Calculated properties

When TiV2C2 (R-3m, No. 166) is calculated with DFT-PBEsol, the elastic constant C33 is 469.1 GPa, the elastic constant C44 is 111.7 GPa, the polycrystalline Poisson's ratio ν (Hill average) is 0.254, the isotropic aggregate VP is 8.743 km s⁻¹, the vt (polycrystal) is 5.020 km s⁻¹ and the ΘD (elastic) is 761.6 K.
We ran DFT-r2SCAN on cubic SrF2 (Fm-3m) (+1.5% shear strain between [001] and [110]) and found that its ΔE vs. the undeformed cell is 0.356 meV per atom and its shear stress is 0.493 GPa.
When Ga3AlPAs3 (Pmm2, No. 25) is calculated with SCAN (remark: doubtful: it includes the strain energy of another functional's geometry), the formation energy is -0.46 eV per atom.
When ordered In0.5Ga0.5N (P3m1, No. 156) (-3% [0001] uniaxial strain, lateral dimensions fixed) is calculated with DFT-PBEsol, the softest optical mode frequency at q = 0 (negative if unstable) is 104.2 1/cm.
When Hf2CrRh (P4/mmm, No. 123) is calculated with WC, the N(E) within ~0.2 eV of EF is 0.664 states/eV per atom, the average band velocity magnitude at EF is 3.360 10⁵ m/s, the degree of spin polarisation around EF is -53.71 % and the largest on-site spin moment is 1.239 μB.
We ran MACE-MPA-0 (machine-learned potential) on Zr2Ni2Sn (Cmmm, No. 65) and found that its V/N is 17.7 Å³/atom. In the lab, Zr2Ni2Sn (P4/mbm) shows a volume of 17.05 Å³/atom (diffraction).
We ran DFT-PBEsol on Zr3RhCu2Al3 (P-62m) and found that its resistivity ρ at 300 K is 59.1 μΩ cm.
When Al2Se2S (Cm, No. 8) is calculated with PBEsol+D3 (remark: doubtful: it includes the strain energy of another functional's geometry), the formation energy is -0.97 eV per atom.